DFT results

Calculations on Cu on the Cd site (Cu_Cd) (next to 4 Se) in monoclinic ordered Cd₀.₈Hg₀.₂S₀.₆Se₀.₄ in No. 8 (on 1 of 12 sublattice sites) with HSE yield a computed width of the largest electronic gap close to EF of 0.902 eV and a computed HOMO-LUMO energy gap ΔEHL of 0.000 eV. Calculations on tetragonal NbBiBa₂O₆ in No. 87 with optB86b-vdW yield a computed width of the largest electronic gap close to EF of 2.268 eV and a computed HOMO-LUMO energy gap ΔEHL of 2.268 eV. In the lab, NbBiBa2O6 (double perovskite, R-3) shows a band gap of 2.8 eV (film, 300 K, UV-vis-NIR absorption). Calculations on neutral interstitial H (Hᵢ) in monoclinic ordered Cs₀.₅Rb₀.₅InO in No. 8 (36 atoms per supercell) with DSH yield a computed width of the largest electronic gap close to EF of 1.376 eV, a computed HOMO-LUMO energy gap ΔEHL of 1.376 eV, a total spin magnetic moment of the cell of 1 Bohr magnetons and a maximum atom-resolved spin moment of 0.121 Bohr magnetons. Calculations on As on the Te site (As_Te) (site 5 of 5) in triclinic ordered Bi₂S₀.₅Te₂.₅ in No. 1 (on 1 of 15 sublattice sites) with r2SCAN+D3(BJ) yield a computed width of the largest electronic gap close to EF of 0.587 eV and a computed HOMO-LUMO energy gap ΔEHL of 0.000 eV. Calculations on Ni on the Ge site (Ni_Ge) in rutile GeO₂ in No. 136 (on 1 of 16 sublattice sites) with DD-r2SCANH (remark: doubtful) yield a computed width of the largest electronic gap close to EF of 3.359 eV. In experiments on undoped GeO2 (rutile, P42/mnm), the band gap is 4.68 eV. With HSE, we obtain for Br on the Cl site (Br_Cl) in tetragonal TiTl₂FCl₄ in No. 123 (on 1 of 16 sublattice sites) a computed width of the largest electronic gap close to EF of 2.311 eV, a computed HOMO-LUMO energy gap ΔEHL of 2.311 eV, a total spin magnetic moment of the cell of 4 Bohr magnetons and a maximum atom-resolved spin moment of 0.758 Bohr magnetons. Calculations on Cs substituting for Ba in Ba2Se3 in Cmc21 (1 in 12) with r2SCANh yield a computed width of the largest electronic gap close to EF of 1.221 eV, a computed HOMO-LUMO energy gap ΔEHL of 0.512 eV, a total spin magnetic moment of the cell of 1 Bohr magnetons and a maximum atom-resolved spin moment of 0.203 Bohr magnetons. Calculations on Br on the O site (Br_O) (site 2 of 2) in rhombohedral AlSc₃O₆ in No. 148 (on 1 of 24 sublattice sites) with r²SCAN yield a computed width of the largest electronic gap close to EF of 4.078 eV and a computed HOMO-LUMO energy gap ΔEHL of 0.414 eV.